Simulation summary

LiZn2ScO4 [I-42m]
functional: DFT-PBEsol
remark: doubtful; without LO-TO splitting
ω_max(Γ): 609 1/cm

Zn2HfGeO6 [R3]
functional: SevenNet-0 (machine-learned potential)
remark: without LO-TO splitting
ω_max(Γ): 764 1/cm

diphosphorus triselenide (P2Se3) [P-3m1]
functional: MACE-MPA-0+D3(BJ) (machine-learned potential)
remark: without LO-TO splitting
ω_max(Γ): 347 1/cm

Sr2YScPd4Zn4 [C2/m]
functional: PET-OMat-S (machine-learned potential)
remark: without LO-TO splitting
ω_max(Γ): 199 1/cm

MgHgPb2P4 [I-4]
functional: PET-OMAD-S (machine-learned potential)
remark: without LO-TO splitting
ω_max(Γ): 349 1/cm

VMnIr2 [P4/mmm]
functional: DFT-PBEsol
remark: doubtful; without LO-TO splitting
ω_max(Γ): 236 1/cm

Rb2K2HgP2 [R-3m]
functional: PET-OMat-S (machine-learned potential)
remark: without LO-TO splitting
ω_max(Γ): 304 1/cm

carbon dioxide (CO2) [P4_2/mnm], pressure: 1.5 GPa
functional: SevenNet-0+D3(BJ) (machine-learned potential)
remark: doubtful: it relaxed to a cell whose proportions differ from the given one's by over 8%; without LO-TO splitting
ω_max(Γ): 2327 1/cm
lab value: CO2 (alpha-CO2 (cubic), Pa-3): highest zone-centre phonon = 2344 cm⁻¹ (film, 65 K, infrared transmission spectroscopy)

CoNi3 [I4/mmm]
functional: DFT-PBEsol
remark: without LO-TO splitting
ω_max(Γ): 288 1/cm

In2GaAlSb4 [Amm2]
functional: MACE-MPA-0 (machine-learned potential)
remark: without LO-TO splitting
ω_max(Γ): 280 1/cm

VAu [P21/m]
functional: DFT-PBEsol
remark: without LO-TO splitting
ω_max(Γ): 286 1/cm

Cs2AgAuS2 [P-6m2]
functional: DFT-PBEsol
remark: without LO-TO splitting
ω_max(Γ): 212 1/cm

Au2CdGeS4 [Pmn21]
functional: PET-MAD-S 1.6 (machine-learned potential)
remark: without LO-TO splitting
ω_max(Γ): 377 1/cm

Ir4AgGa3 [P4/mmm]
functional: PET-MAD-S 1.6 (machine-learned potential)
remark: without LO-TO splitting
ω_max(Γ): 238 1/cm

Mo2RhAl [P4/mmm]
functional: MACE-MPA-0 (machine-learned potential)
remark: without LO-TO splitting
ω_max(Γ): 311 1/cm

Ba2FeF6 [I4/mmm]
functional: SevenNet-0 (machine-learned potential)
remark: without LO-TO splitting
ω_max(Γ): 432 1/cm

LaScO3 [P3m1], on the lattice of LaYO3
functional: DFT-PBEsol
remark: without LO-TO splitting
ω_max(Γ): 580 1/cm

Sc3Co2Zn [P4/mmm]
functional: PET-OMat-S (machine-learned potential)
remark: not the ground state; without LO-TO splitting
ω_max(Γ): 282 1/cm

ordered CaSe0.8Te0.2 [I4/m]
functional: PET-OMAD-S+D3(BJ) (machine-learned potential)
remark: without LO-TO splitting
ω_max(Γ): 256 1/cm

CsCdSbP2 [C2/m]
functional: PET-MAD-S 1.6 (machine-learned potential)
remark: without LO-TO splitting
ω_max(Γ): 317 1/cm

ordered GeS0.25Se0.75 [P4/mmm]
functional: DFT-PBEsol
remark: without LO-TO splitting
ω_max(Γ): 193 1/cm

Sn3Se4 [Pbam]
functional: MACE-MPA-0 (machine-learned potential)
remark: doubtful: it relaxed to a cell whose proportions differ from the given one's by over 8%; without LO-TO splitting
ω_max(Γ): 183 1/cm

PbZn5Se6 [P3m1]
functional: SevenNet-0 (machine-learned potential)
remark: without LO-TO splitting
ω_max(Γ): 204 1/cm

Ga4AlB3Sb8 [Pmm2]
functional: PET-OMat-S (machine-learned potential)
remark: without LO-TO splitting
ω_max(Γ): 503 1/cm

Y3PdLi2 [P4/mmm]
functional: PET-OMat-S (machine-learned potential)
remark: without LO-TO splitting
ω_max(Γ): 314 1/cm

LaRhPdSbAs [P4/nmm]
functional: PET-OMat-S (machine-learned potential)
remark: without LO-TO splitting
ω_max(Γ): 244 1/cm

ScAu6Bi [P4/mmm]
functional: SevenNet-l3i5 (machine-learned potential)
remark: doubtful: it relaxed to a cell whose proportions differ from the given one's by over 8%; without LO-TO splitting
ω_max(Γ): 192 1/cm

TiNbCo3Al3 [Pmm2]
functional: PET-OMat-S (machine-learned potential)
remark: without LO-TO splitting
ω_max(Γ): 385 1/cm

La2O3-type uranium sesquinitride
functional: DFT-PBEsol
remark: without LO-TO splitting
ω_max(Γ): 486 1/cm

CoCu [R-3m]
functional: PET-OMat-S (machine-learned potential)
remark: without LO-TO splitting
ω_max(Γ): 270 1/cm

Ca4NiSe6 [R-3c]
functional: DFT-PBEsol
remark: without LO-TO splitting
ω_max(Γ): 237 1/cm

NiCuAl [Imma]
functional: DFT-PBEsol
remark: without LO-TO splitting
ω_max(Γ): 568 1/cm